HfZrGeSiO8 [I-4, no. 82] was studied in PET-MAD-S 1.6+D3(BJ) (machine-learned potential), where its volume per atom equals 10.0 Å3/atom.
Pb2TeS [Fmmm, no. 69] (at a pressure of 4 GPa) was studied in PET-OMat-S (machine-learned potential), where its volume per atom equals 27.2 Å3/atom.
Within MACE-MPA-0 (machine-learned potential), HfSnS4 [Imma, no. 74] (-1.5% isotropic strain within the (010) plane) is found to have a volume per atom of 23.4 Å3/atom.
Within PBE+D3(BJ), K6O2BrI [P4/mmm, no. 123] is found to have a volume per atom of 28.6 Å3/atom.
Ta2CrN3 [P-62m, no. 189] (at a pressure of 9 GPa) was studied in LAK, where its volume per atom equals 10.8 Å3/atom.
As measured, unstrained TiO2 (P42/mnm) has a volume of 10.39 Å³/atom (diffraction). Within GFN1-xTB (tight binding), TiO2(B) [C2/m, no. 12] (+2.4% strain applied along the [001] axis) is found to have a volume per atom of 10.7 Å3/atom.
Within EAM (force field), Fe4CoPdNi2 [Amm2, no. 38] is found to have a volume per atom of 12.0 Å3/atom.
Within GGA-PBE, Cd5HgS6 [P3m1, no. 156] is found to have a volume per atom of 26.7 Å3/atom.
CaMnSnO4 [Imma, no. 74] (+2% strain applied along the [100] axis) was studied in DFT-LDA, where its volume per atom equals 13.3 Å3/atom.
Within MACE-MPA-0 (machine-learned potential), CsCl-type PdIn (-1% strain applied along the [110] axis) is found to have a volume per atom of 17.8 Å3/atom.
AgAl3 [Cmmm, no. 65] was studied in PET-OMat-S (machine-learned potential), where its volume per atom equals 16.8 Å3/atom.
SnGeSi [Imm2, no. 44] (-1.6% isotropic strain within the (100) plane) was studied in GGA-PBE, where its volume per atom equals 25.9 Å3/atom.